| formula | space group | case | theory | remark | calculated band gap [eV] | measured |
|---|---|---|---|---|---|---|
| Ga2AlN3 | I-4m2 | +1.6% uniaxial strain along [110] | HSE06 | - | 3.68 | Ga2AlN3 (alloy, P63mc): band gap = 4.09 eV (film, photoluminescence peak) |
| TiTa2Si6 | C222, orthorhombic | - | PBEsol | - | 0.00 | - |
| BaHg2 | Imma, orthorhombic | - | LDA | - | 0.00 | - |
| Au6As2O6SeS | R3, rhombohedral | lattice parameters set to Ag6As2O6SeS values | HISS+SOC | - | 2.48 | - |
| AuBS2 | P21, monoclinic | lattice parameters set to AgBS2 values | HSE06 | - | 1.54 | - |
| Pb5ZnSe6 | C2/m | on the lattice of Pb5CdSe6 | HSE06 | - | 1.33 | - |
| TaW2Ti2 | I4/mmm, tetragonal | - | r2SCAN+SOC | - | 0.00 | - |
| BaCdCu2P2 | P-3m1, trigonal | - | WC | - | 0.00 | - |
| Cu2AlBSe4 | I-4, tetragonal | - | evGW0@PBEsol | - | 2.44 | - |
| Sr2TeBr2 | R-3m, rhombohedral | uniaxial strain ε = +0.75% along [0001] | HSE06+D3 | - | 3.69 | - |
| Zn2ScNO2 | Cmc21 | on the lattice of Zn2GaNO2 | HSE06 | - | 3.79 | - |
| In5AlAs3Bi3 | P3m1 | -1% uniaxial strain along [11-20] | revPBE0 | - | 0.54 | - |
| Mg4PbSiO8 | P3m1, trigonal | - | HSE06 | - | 3.63 | - |
| GeTe | Pnma | - | optB88-vdW | - | 0.67 | GeTe (amorphous): optical gap = 0.7 eV (298 K, Tauc extrapolation, optical absorption) |
| Cu2Sb-type MnAlGe | - | uniaxial strain ε = +2% along [001] | r²SCAN | - | 0.00 | unstrained MnAlGe (P4/nmm): band gap = 0 eV (metallic, no gap) |
| tetragonal SiS2 | I-42d | +1.6% biaxial strain in the (001) plane, other dimensions held | GW (G0W0@r2SCAN) | - | 4.89 | - |
| TiRuCu2 | P4/mmm | - | OFR2 | - | 0.00 | - |
| AlPS3Se | P1, triclinic | biaxially strained by +1.6% in the (001) plane, cell otherwise fixed | r²SCAN | - | 2.44 | - |
| Au5AgGa | P4/mmm | - | HISS+SOC | - | 0.00 | - |
| CsKHgO2 | I4mm, tetragonal | - | B3LYP | - | 3.77 | - |
| BeCd2ZnSe4 | R3m, rhombohedral | - | HSE06 | - | 1.92 | - |
| TiIrCoGe | I-4m2, tetragonal | +2% strain along the [001] axis, no transverse cell relaxation | SG4 | - | 0.00 | - |
| InB3P2Sb2 | C2 | - | r²SCAN | - | 0.16 | - |
| Mg3Ru | P63/mmc, hexagonal | - | HSE06 | - | 0.00 | - |
| Al2BAs3 | P3m1, trigonal | under 4.5 GPa | WC | - | 0.50 | - |
| MgCd5 | P-62m, hexagonal | - | r2SCAN+D3(BJ) | - | 0.00 | - |
| SrO | P63/mmc, hexagonal | - | HSE06 | - | 3.93 | SrO (Fm-3m): band gap = 5.8 eV |
| GeSi5N8 | F-43m, cubic | uniaxial strain ε = -1.6% along [111] | HSE06 | - | 4.64 | - |
| Cd2HgZnSe4 | Pmm2, orthorhombic | - | HSE06 | - | 1.09 | - |
| ZrAuGa | P63/mmc | - | sX-LDA | - | 0.00 | - |
| HfZr4VN6 | P3m1, trigonal | - | r²SCAN | not the ground state; doubtful | 0.00 | - |
| Pd6In3Tl2Ga | Cmmm, orthorhombic | - | r2SCAN+SOC | - | 0.00 | - |